First-principles data

compound	space group	case	functional	remark	result	experiment
Li3AcSb2	P-3m1	-	HLE17	-	theoretical band gap 0.8 eV	-
cubic ThRhAs	F-43m, cubic	-	GGA-PBEsol	doubtful	static permittivity 28	-
Hg3SSe2	P3m1	-1% uniaxial strain along [0001]	GGA-PBEsol	-	volume 28 Å³/atom	-
tetragonal Ni4Cu3	I4/mmm, tetragonal	-	HISS	-	net moment 0.4 μB/atom	-
monoclinic PbAs	C2/m, monoclinic	-1.5% uniaxial strain along [001]	r2SCAN+rVV10	-	volume 30 Å³/atom	-
OsSe2Br12	C2/m	-	HSE12s	-	theoretical band gap 1.5 eV	-
tetragonal MoCo3Si5	I-4m2, tetragonal	-	HSE06 hybrid DFT	-	volume 13 Å³/atom	-
tetragonal Fe5Co4Pt	P4/mmm, tetragonal	+3.6% uniaxial strain along [001]	EAM (force field)	doubtful: it relaxed to a cell whose proportions differ from the given one's by over 8%	energy relative to the unstrained cell 3.763 meV/atom; uniaxial stress, positive in tension 2.820 GPa	-
Zr6NiIn2	P-62m	-	SevenNet-l3i5 (machine-learned potential)	-	lowest optical phonon at the zone centre (negative if imaginary) 58.12 cm⁻¹	-
C10H4Cl5NO2S	P-1	-	r2SCAN+D3(BJ)	-	volume 15 Å³/atom	volume 15.86 Å³/atom (294 K, diffraction)
trigonal HfMo3W2N6	P3m1, trigonal	-	MACE-MPA-0 (machine-learned potential)	-	energy of formation -0.5 eV/atom	-
rhombohedral ordered In0.2Al0.8As0.8Sb0.2	R3m, rhombohedral	-1% biaxial strain in the (0001) plane	HSE06 hybrid DFT	-	strain normal to the (0001) plane 0.520 %	-